Calculated properties

Calculations on orthorhombic SiS2 (space group Ibam) with GGA-PBE yield a cell volume per atom of 33 Å^3/atom. Experiment gives it a volume of 24.65 Å³/atom (diffraction).

With r2SCAN meta-GGA, we obtain for rutile ZnF2 (space group P42/mnm) a cell volume per atom of 12 Å^3/atom. In experiments on ZnF2 (P42/mnm), the volume is 11.56 Å³/atom (diffraction).

With BEEF-vdW, we obtain for Ti2InC (space group P63/mmc) a cell volume per atom of 15 Å^3/atom.

Calculations on skutterudite RhSb3 with r2SCAN meta-GGA yield a cell volume per atom of 25 Å^3/atom. When it is measured, the volume is 24.59 Å³/atom (diffraction).

Calculations on alpha-Bi2O2(SeO3) with revPBE+D3 yield a cell volume per atom of 16 Å^3/atom. When it is measured, the volume is 15.91 Å³/atom (293 K, diffraction).

With GGA-PBEsol, we obtain for KAg11V4O16 (space group Pbca, orthorhombic) a cell volume per atom of 14 Å^3/atom.

With AM05, we obtain for Na3VB6O13 (space group P212121, orthorhombic) a cell volume per atom of 11 Å^3/atom. As measured, it has a volume of 10.77 Å³/atom (273 K, diffraction).

With r2SCAN meta-GGA, we obtain for LiOH (space group P4/nmm) a cell volume per atom of 9 Å^3/atom. When it is measured, the volume is 9.08 Å³/atom (diffraction).

Calculations on zinc-blende AlP (space group F-43m) with RPBE yield a cell volume per atom of 21 Å^3/atom.

With RPBE, we obtain for Ru2MnGe (space group Fm-3m) a cell volume per atom of 14 Å^3/atom.

With SCAN, we obtain for CrBr3 (space group R-3) a cell volume per atom of 28 Å^3/atom. When it is measured, the volume is 25.74 Å³/atom (diffraction).

With r2SCAN meta-GGA, we obtain for half-Heusler TiNiSn (space group F-43m) a cell volume per atom of 17 Å^3/atom. Measurements on it find a volume of 17.47 Å³/atom (diffraction).

With OFR2, we obtain for antimonselite (Sb2Se3) a cell volume per atom of 27 Å^3/atom. When Sb2Se3 (Pnma) is measured, the volume is 26.92 Å³/atom (diffraction).

With r2SCAN meta-GGA, we obtain for Fe2As (space group P4/nmm, tetragonal) a cell volume per atom of 14 Å^3/atom. As measured, Fe2As (P4/nmm) has a volume of 13.10 Å³/atom (diffraction).

Calculations on Hg3AsS4Br (space group P63mc, hexagonal) with GGA-PBEsol yield a cell volume per atom of 25 Å^3/atom.

With MACE-MPA-0 (a learned potential that was trained on PBE), at its own relaxed structure and not DFT's, we obtain for full-Heusler Ru2VSi a cell volume per atom of 13 Å^3/atom.

With r²SCAN-L, we obtain for C14 HfAl2 a cell volume per atom of 17 Å^3/atom.

Calculations on Cs2HgCl4 (space group Pnma, orthorhombic) with r²SCAN0 yield a cell volume per atom of 37 Å^3/atom. Experiment gives it a volume of 35.76 Å³/atom (295 K, diffraction).

Calculations on Rb (space group Im-3m) with vdW-DF3-opt2 yield a cell volume per atom of 84 Å^3/atom. Experiment gives Rb (Im-3m) a volume of 88.23 Å³/atom (77 K, diffraction).

Calculations on pyrite-type NiS2 (space group Pa-3) with PBE0 yield a cell volume per atom of 16 Å^3/atom. As measured, it has a volume of 15.32 Å³/atom (295 K, diffraction).

With SCAN, we obtain for CaSnSiO5 (space group C2/c, monoclinic) a cell volume per atom of 12 Å^3/atom. As measured, it has a volume of 12.13 Å³/atom (300 K, diffraction).

With GGA-PBEsol, we obtain for alpha-Mg2SiO4 a cell volume per atom of 10 Å^3/atom. Experiment gives it a volume of 10.34 Å³/atom (diffraction).

With BEEF-vdW, we obtain for B1 BaTe a cell volume per atom of 45 Å^3/atom. Experiment gives it a volume of 42.62 Å³/atom (diffraction).

Calculations on rutile MgF2 with rev-vdW-DF2 yield a cell volume per atom of 11 Å^3/atom. When it is measured, the volume is 10.87 Å³/atom (diffraction).

Calculations on Tl3VS4 (space group I-43m, cubic) with PBE0 yield a cell volume per atom of 28 Å^3/atom. Experimentally, it has a volume of 26.41 Å³/atom (diffraction).

With r²SCAN+D3, we obtain for Li3NiCoMnO6 (space group C2) a cell volume per atom of 8 Å^3/atom.

Calculations on wolframite-type MgWO4 (space group P2/c) with r²SCAN0 yield a cell volume per atom of 11 Å^3/atom. When MgWO4 (P2/c) is measured, the volume is 11.00 Å³/atom (diffraction).

Calculations on Gd5Si3 (space group P63/mcm, hexagonal) with BEEF-vdW yield a cell volume per atom of 26 Å^3/atom. Experimentally, it has a volume of 25.19 Å³/atom (diffraction).

Calculations on Ba2BiFeS5 (space group Pnma) with r2SCAN meta-GGA yield a cell volume per atom of 27 Å^3/atom. As measured, it has a volume of 26.52 Å³/atom (293 K, diffraction).

With GGA-PBE, we obtain for 1T-ZrS2 (space group P-3m1, trigonal) a cell volume per atom of 27 Å^3/atom.

Calculations on Na2Ga2GeS6 (space group Fdd2, orthorhombic) with SCAN yield a cell volume per atom of 23 Å^3/atom. In experiments on it, the volume is 23.31 Å³/atom (293 K, diffraction).

With vdW-DF2, we obtain for cubic NaClO3 a cell volume per atom of 15 Å^3/atom. As measured, NaClO3 (P213) has a volume of 14.24 Å³/atom (diffraction).